Computed values

Formula	Symmetry	Case	Functional	Remark	Result	experiment
cubic perovskite LaScO3	Pm-3m	-	GGA-PBE	-	formation enthalpy -3.34 eV per atom	-
B2 MgAu	Pm-3m, No. 221	-	MS2	-	computed energy gap 0.00 eV	-
cubic BaSnO3	Pm-3m	-	GGA-PBE	-	average volume per atom 15.1 Å³/atom	volume = 13.87 Å³/atom (diffraction)
orthorhombic Ca2PbSn5	Pmmm, No. 47	-	GGA-PBEsol	-	average volume per atom 26.3 Å³/atom	-
tetragonal Ru2ZnGe	P4/mmm, No. 123	-	r²SCAN	-	lattice parameter along the a axis 2.995 Å; lattice constant c 6.026 Å; density 10.45 g/cm^3; mean nearest-neighbour (NN) spacing 2.576 Å; average distance d_avg from Ge to the 8 nearest atoms 2.553 Å	-
hexagonal Hf2SO	P-6m2, No. 187	-	HSE	doubtful: the step to a band edge, which was taken from another method's bands, may not hold here	computed energy gap 0.00 eV	-
tetragonal Ba2ZrTiO6	P4/mmm, No. 123	(1+1) SL	rigid-ion Morse (force field)	-	average volume per atom 13.9 Å³/atom	-
tetragonal Mg2Cu2SnSb	P-4m2, No. 115	(1+1) SL	GGA-PBEsol	-	DOS within ~0.4 eV of EF 0.256 states/eV per atom	-
trigonal Cd2MgZnS2Se2	P3m1, No. 156	(1+1) SL	LDA	-	mh* (harmonic average over directions) 0.311 m_0	-
orthorhombic FeCoPtNi	Pmmm, No. 47	-	PET-OMat-S (machine-learned potential)	-	G_VRH 96.53 GPa; VRH Young's modulus 245.3 GPa; highest Γ-point phonon frequency of the simulation cell 239.5 1/cm; Poisson's ratio (Voigt–Reuss–Hill average) 0.271; longitudinal wave velocity of the polycrystalline aggregate 4.988 km/s; transverse acoustic velocity vT in polycrystalline form 2.796 km/s	-
MgSn2I3Br3	P-31m	2 + 2 superlattice	HSE06@PBE	-	computed energy gap 2.10 eV	-
monoclinic InGaAl2O6	Pm, No. 6	(2+2) SL	GGA-PBEsol	-	formation enthalpy -2.33 eV per atom	-
hexagonal TaNb5N6	P-62m, No. 189	-	SevenNet-0 (machine-learned potential)	-	average volume per atom 10.9 Å³/atom	-
trigonal CdMnO2	P3m1, No. 156	-	GGA-PBE	not the ground state	DOS within ~0.4 eV of EF 0.171 states/eV per atom; electron spin polarization in an energy window around EF 55.90 %; largest atomic spin magnetic moment 4.216 Bohr magnetons	-
WS2	-	nanosheet, two monolayers stacked with a 180° twist, sulfur above tungsten	LDA	-	VBM depth below vacuum 5.50 eV	-
tetragonal CeHfO4	P4/mmm, No. 123	(1+1) SL	MACE-MPA-0+D3(BJ) (machine-learned potential)	-	average volume per atom 12.0 Å³/atom	-
monoclinic MnFeS2O8	C2/m, No. 12	(1+1) SL	GGA-PBE	-	average distance d_avg from Mn to the 6 nearest atoms 2.218 Å; average distance d_avg from Fe to the 6 nearest atoms 2.160 Å	-
Co6AgIr	P-3m1	2 + 2 superlattice	PET-OMat-S (machine-learned potential)	-	average volume per atom 12.3 Å³/atom	-
orthorhombic MgGeAsP	I212121, No. 24	(1+1) SL	MACE-MPA-0 (machine-learned potential)	-	average volume per atom 23.8 Å³/atom	-
VTe2	-	nanosheet, two monolayers stacked with a 180° twist, tellurium above deeper-lying tellurium	LDA	-	total magnetic moment per atom 0.00 μB per atom	-
orthorhombic Pb2HfTiN4	Pmc21, No. 26	(2+2) SL	PET-OMat-S (machine-learned potential)	-	formation enthalpy -0.70 eV per atom	-
tetragonal Zn2SeTe	P-4m2, No. 115	-	PBE+D3(BJ)	-	me* 0.08 m_0	-
hexagonal Ti4GaSn	P-6m2, No. 187	(1+1) SL	MACE-MPA-0 (machine-learned potential)	-	formation enthalpy -0.36 eV per atom	-
SnMgSi2N4	Cm	-	GGA-PBEsol	-	me* 0.55 m_0	-